Simulation summary

Pb₃BaSe₄ (Cmmm) was studied in PBEsol, where its volume equals 30 Å³ per atom. Sn₂Al₃PtCa₃ (P6̄2m) was studied in r2SCAN, where its volume equals 23 Å³ per atom. Ir₃Re (P6₃/mmc) was studied in LDA (remark: doubtful), where its density of states within about 0.2 eV of the Fermi level equals 0.798 states/eV per atom. Within mBJ, MgOF (C2/m) is found to have a calculated smallest direct gap of 6.585 eV. Within r2SCAN, CoYLa (Immm) is found to have a lattice constant a of 3.619 Å, a lattice constant b of 7.234 Å, a lattice constant c of 11.94 Å, a density of 6.092 g/cm³, a mean distance to the nearest neighbour of 2.681 Å and a shortest distance from Co to its first shell of neighbours of 2.608 Å. Within PBEsol, TiSiO₄ (I4̄) (biaxially strained by -1% in the (001) plane) is found to have a volume of 20 Å³ per atom. wurtzite-stannite Cu₂MgSiSe₄ was studied in HSE06, where its formation energy equals -0.7 eV per atom. Within rev-vdW-DF2, PtW (Pmma) is found to have a calculated band gap of 0.0 eV. Cu₃Rh₂Mo₃ (P4̄m2) was studied in PBEsol, where its volume equals 13 Å³ per atom. Within CHGNet 0.3.0 (machine-learned potential), NbHfSi₂O₇ (C2) (remark: doubtful: it relaxed to a cell whose proportions differ from the given one's by over 8%) is found to have a volume of 12 Å³ per atom. Within N12-SX, TaKF₆ (Fm3̄m) is found to have a calculated band gap of 8.9 eV. AlInBa₂O₅ (Imma) was studied in SCAN0, where its calculated band gap equals 4.3 eV. ZnWO4 (P2/c) (-1% uniaxial strain along [010]) was studied in PBEsol, where its volume equals 11 Å³ per atom. When unstrained ZnWO4 (P2/c) is measured, the volume is 11.07 Å³/atom (293 K, diffraction). Within PBEsol, MnNiCaGe₂ (I4̄m2) is found to have a lowest optical phonon at the zone centre (negative if imaginary) of 110.8 cm⁻¹. Ni₂CuPt₃Nb₆ (C2/m) was studied in HSE06, where its volume equals 15 Å³ per atom. Within GFN1-xTB (tight binding), cubic BAs (F4̄3m) (biaxially strained by -1% in the (110) plane) is found to have a lowest optical phonon at the zone centre (negative if imaginary) of 711.2 cm⁻¹.